Computed values

A nanosheet of SnS2 (bilayer, 180° twist, S on top of S) was studied in r²SCAN+D3(BJ), where its binding energy of the two layers equals 0.162 J/m².

Within PBE, ZnGeAsP (I212121) (1 + 1 superlattice) is found to have a hole mass (harmonic mean over directions) of 0.101 m_e.

A sheet of SnSSe was studied in HSE03 (remark: doubtful), where its electron affinity equals 4.96 eV.

Within HSE06@PBE, Ga2PAs (Cm) is found to have a calculated band gap of 1.71 eV. Experimentally, Ga2PAs (alloy, F-43m) has a band gap of 2.0 eV (300 K).

Within PET-OMat-S (machine-learned potential), ordered ZnSe0.25S0.25Te0.5 (No. 156) (2:2 superlattice) is found to have a volume of 25.7 Å³/atom.

Within PW91, ordered InAl0.5Ga0.5O3 (No. 146) (1:1 superlattice) (remark: doubtful: it includes the strain energy of another functional's geometry) is found to have an energy of formation of -1.97 eV/atom.

Within PBE, Ta2NbCrP4 (No. 31) (2:2 superlattice) is found to have a density of states within about 0.4 eV of the Fermi level of 0.388 states/eV per atom.

ordered Zr0.5Ti0.5SeS (No. 164) (2:2 superlattice) was studied in rev-vdW-DF2, where its density of states within about 0.4 eV of the Fermi level equals 0.196 states/eV per atom.

Within PBEsol, In3GaAl2Sb3As3 (No. 25) (1:1 superlattice) is found to have a volume of 28.5 Å³/atom.

Within HSE06@PBE, a nanosheet of WSe2 (remark: doubtful: the step to a band edge, which was taken from another method's bands, may not hold here) is found to have an electron affinity of 3.10 eV.

Within PBEsol, Co3Si2 (No. 187) is found to have a density of states within about 0.4 eV of the Fermi level of 0.999 states/eV per atom, a spin polarisation near the Fermi level of -25.63 % and a largest spin moment on one atom of 0.505 μB.

HfVSiGe (No. 25) was studied in MS2, where its density of states within about 0.4 eV of the Fermi level equals 0.724 states/eV per atom.

AgAlSeS (No. 24) (1:1 superlattice) was studied in PET-OMAD-S (machine-learned potential), where its energy of formation equals -0.66 eV/atom.

Within PET-OMat-S (machine-learned potential), ordered Ru2ZnSn0.5Ge0.5 (No. 123) (1:1 superlattice) is found to have a shear modulus (Hill average) of 72.32 GPa, a Young's modulus (Hill average) of 191.1 GPa, an elastic constant C11 of 268.1 GPa, an elastic constant C12 of 136.8 GPa, an elastic constant C13 of 135.3 GPa and an elastic constant C33 of 252.6 GPa.

Within PBE, Sc4AlGaN6 (No. 47) (1:1 superlattice) is found to have a mean distance from Al to its 6 nearest neighbours of 2.162 Å.

Within vdW-DF-cx, Zr2TaTiSi4 (No. 6) (1:1 superlattice) is found to have an energy of formation of -0.81 eV/atom.

Within PBE, RhPt (P4/mmm) (1 + 1 superlattice) is found to have a volume of 14.8 Å³/atom.

LaScTaNbO8 (Cm) (1 + 1 superlattice) was studied in PBEsol, where its volume equals 13.3 Å³/atom.

ordered YAuSn0.5Ge0.5 (No. 156) (1:1 superlattice) was studied in PET-OMat-S (machine-learned potential), where its volume equals 22.6 Å³/atom.

B1 CaTe was studied in PBE, where its calculated band gap equals 1.40 eV. In the lab, it shows an optical gap of 4.1 eV.

Within r²SCAN+rVV10, a nanosheet of GeSb2Se4 (bilayer, one layer rotated by 180°, Se directly above Sb) (remark: doubtful) is found to have a work function of 4.46 eV.

Bi2FeRuO6 (No. 146) (1:1 superlattice) was studied in MACE-MPA-0 (machine-learned potential), where its elastic Debye temperature equals 296.6 K.

A nanosheet of BiSbSe3 (bilayer, one layer rotated by 180°, Se directly above Sb) was studied in MS2 (remark: doubtful), where its ionization energy equals 5.49 eV.

A sheet of InS (two layers, turned 180°, S over a hollow) was studied in r2SCAN, where its electron affinity equals 4.53 eV.

A sheet of MoSTe (two layers, turned 180°, S over Mo) was studied in r2SCAN (remark: doubtful), where its electron affinity equals 3.30 eV.

A nanosheet of GeSe (bilayer, parallel stacking, Ge over Se) was studied in HSE06@PBE, where its calculated band gap equals 2.23 eV.

HfTiCN (No. 12) (1:1 superlattice) was studied in r²SCAN+rVV10 (remark: doubtful: it includes the strain energy of another functional's geometry), where its energy of formation equals -1.61 eV/atom.

ordered Al0.25In0.25Ga0.5Sb (No. 6) (1:1 superlattice) was studied in PBEsol, where its energy of formation equals -0.09 eV/atom.

ordered GaAl0.5In0.5NAs (No. 156) (1:1 superlattice) was studied in PBE, where its density of states within about 0.4 eV of the Fermi level equals 0.207 states/eV per atom.

Within LDA, TiSi2C3 (No. 186) is found to have a mean electron mass of 0.86 m_e.

Co2GeSi (P21/m) was studied in PBE, where its mean distance from Co to its 10 nearest neighbours equals 2.547 Å.

AlBN2 (No. 156) was studied in PET-MAD-S 1.6 (machine-learned potential), where its energy of formation equals -1.11 eV/atom.